Simulation summary

When TiNbGe (space group P-62m) is calculated with PET-OMAD-S (machine-learned potential), the average volume per atom is 16.1 Å³/atom. When tetragonal Cs₂TiBr₄Cl₂ (space group No. 139) is calculated with DFT-PBEsol, the average volume per atom is 32.2 Å³/atom. When hexagonal Sr₂PdAlGa₂ (space group No. 187) is calculated with DFT-HSE06, the average volume per atom is 25.6 Å³/atom. When rhombohedral YZrP₂ (space group No. 166) is calculated with DFT-r2SCAN, the average volume per atom is 20.4 Å³/atom. When orthorhombic Zr₂Ta₂SiGe (space group No. 74) (+2% biaxial strain in the (001) plane) is calculated with DFT-r2SCAN, the average volume per atom is 18.9 Å³/atom. In the lab, MgGeO3 (C2/c) shows a volume of 10.88 Å³/atom (293 K, diffraction). We ran PET-MAD-S 1.6 (machine-learned potential) on orthorhombic perovskite magnesium metagermanate and found that its average volume per atom is 9.2 Å³/atom. We ran DFT-HSE06 on In2Al2N3P (space group Cm) (+1% uniaxial strain along [001]) and found that its average volume per atom is 15.1 Å³/atom. We ran PET-OMat-S (machine-learned potential) on rhombohedral CdCu₃O₄ (space group No. 160) and found that its average volume per atom is 12.8 Å³/atom. We ran DFT-HSE06 on MgCd3S4 (space group P-43m) (-0.8% biaxial strain in the (001) plane) and found that its average volume per atom is 24.6 Å³/atom. When Zr6Si2Al (space group P-62m) is calculated with r2SCAN-L, the average volume per atom is 20.3 Å³/atom. Experimentally, unstrained CuGeO3 (Pmma) has a volume of 11.95 Å³/atom (diffraction). When orthorhombic copper germanate (+1% biaxial strain in the (001) plane) is calculated with HSE06+D3(BJ) (remark: not the ground state), the average volume per atom is 11.9 Å³/atom. We ran vdW-DF3-opt1 on monoclinic YGe₂ (space group No. 11) and found that its average volume per atom is 20.8 Å³/atom. We ran DFT-PBEsol on orthorhombic LiYLuF₇ (space group No. 38) and found that its average volume per atom is 16.3 Å³/atom. We ran rev-vdW-DF2 on tetragonal Ir₃In (space group No. 139) and found that its average volume per atom is 15.6 Å³/atom. We ran PET-OMat-S (machine-learned potential) on cubic NiAl₂ (space group No. 225) and found that its average volume per atom is 15.2 Å³/atom. When unstrained LiNbO3 (R3c) is measured, the volume is 10.62 Å³/atom (diffraction). We ran PET-OMat-S (machine-learned potential) on ferroelectric lithium niobate (space group No. 161) (-1% biaxial strain in the (11-20) plane) and found that its average volume per atom is 10.9 Å³/atom. When tetragonal Hf₂Te (space group No. 139) is calculated with MS2, the average volume per atom is 21.1 Å³/atom. We ran N12 on tetragonal Ni₆GaAs (space group No. 123) and found that its average volume per atom is 11.0 Å³/atom. We ran AM05 on TaCo2Al (space group P4/mmm) and found that its average volume per atom is 12.4 Å³/atom. We ran PET-OMAD-S (machine-learned potential) on tetragonal Mg₂CuAlSe₄ (space group No. 121) and found that its average volume per atom is 23.6 Å³/atom. When InGa2BAs4 (space group R3m) (-2.4% biaxial strain in the (0001) plane) is calculated with DFT-r2SCAN, the average volume per atom is 21.1 Å³/atom. We ran rMS-RPBEl on La2PtPdP2 (space group P-6m2) and found that its average volume per atom is 21.0 Å³/atom. We ran DFT-r2SCAN on tetragonal Sc₂HfIn₃ (space group No. 123) and found that its average volume per atom is 21.9 Å³/atom. We ran DFT-PBEsol on monoclinic Ga₃AlN₃As (space group No. 6) and found that its average volume per atom is 13.5 Å³/atom.